Computed values

A substitutional zinc impurity at the indium site (ZnIn) (site 1 of 4) in Au2 In2 Sb1 Sn1 in #25 (sublattice concentration 1/8) was studied in LAK (remark: doubtful: it includes the strain energy of another functional's geometry), where its ΔE_sub equals 0.07 eV.

Within DFT (LDA), Li substituting for Mg in CaMg2S3O12 in P63/m (1 in 4) is found to have a total magnetization of the cell of 0.999 Bohr magnetons and a maximum atom-resolved spin moment of 0.061 Bohr magnetons.

Within PBE+D3(BJ), Ge (110) (slab thickness 4.0 Å, H-passivated) is found to have a VBM depth below vacuum of 4.90 eV.

Within DFT (LDA), EuGe2-type CaSi2 (11-20) (d_slab = 9.7 Å) is found to have a calculated Eg of 0.00 eV. As measured, bulk CaSi2 (6-layer polytype, R-3m) has a band gap of 0 eV (metallic, no gap).

Within PBEsol+D3, Au substituting for Zn (site 1 of 2) in CdZn2Te3 in P3m1 (1 in 8) (remark: doubtful: it includes the strain energy of another functional's geometry) is found to have a ΔE_sub of 1.34 eV.

A neutral sulfur vacancy defect (VS) (site 2 of 2) in 4H-SnS2 (24-atom simulation cell, S-rich chemical potentials) was studied in PBE+D3(BJ), where its ΔEf equals 1.80 eV.

Within PET-OMAD-S (machine-learned potential), Cu1 S2 in #58 is found to have a volume per atom of 15.8 Å³ per atom. In the lab, Cu1 S2 (P21) shows a volume of 15.46 Å³/atom (293 K, diffraction).

Within MACE-MPA-0 (machine-learned potential), Ge1 O6 Si2 in #21 (remark: doubtful: the cell and its end members may not have kept one structure) is found to have an alloy formation enthalpy from the P6222 parent compounds SiO2 and GeO2 of 4.013 meV/atom.

F1 P1 Pb2 in #166 was studied in DFT (r2SCAN), where its mean density of states in a window of roughly ±0.2 eV centred on EF equals 0.015 states/eV per atom.

Within hybrid DFT (HSE06), a substitutional manganese impurity at the cadmium site (MnCd) (next to 1 Se and 3 Te) in Cd2 Hg1 Se1 Te2 in #156 (sublattice concentration 1/8) is found to have a calculated widest band gap in the vicinity of the Fermi level of 0.317 eV, a calculated highest occupied to lowest unoccupied eigenvalue gap of 0.317 eV, a total magnetization of the cell of 4.999 Bohr magnetons and a maximum atom-resolved spin moment of 4.454 Bohr magnetons.

C54 TiGe2 (100) in #70 (d_slab = 6.2 Å) was studied in WC, where its mean density of states in a window of roughly ±0.2 eV centred on EF equals 0.860 states/eV per atom.

Ir was studied in DFT (r2SCAN), where its calculated Eg equals 0.00 eV. In the lab, it shows a band gap of 0 eV (fcc, a metal, no gap).

lacunar spinel GaNb4Se8 was studied in DFT-PBE (remark: doubtful), where its mean density of states in a window of roughly ±0.4 eV centred on EF equals 0.474 states/eV per atom.

Within DFT (r2SCAN), As3 Bi1 In12 P6 Sb2 in #1 (remark: doubtful: it includes the strain energy of another functional's geometry) is found to have a formation energy from the elements of -0.28 eV atom⁻¹.

anatase-type ZrO2 in I41/amd was studied in DFT (LDA) (remark: doubtful: it includes the strain energy of another functional's geometry), where its formation energy from the elements equals -3.73 eV atom⁻¹. Experiment gives ZrO2 (baddeleyite, P21/c) a formation enthalpy of -1097.5 kJ/mol (298.15 K).

A neutral chromium-on-cadmium antisite defect (CrCd) in CdCr2S4 thiospinel (28-atom simulation cell) was studied in DFT-PBE, where its total magnetization of the cell equals 28 Bohr magnetons and its maximum atom-resolved spin moment equals 3.198 Bohr magnetons.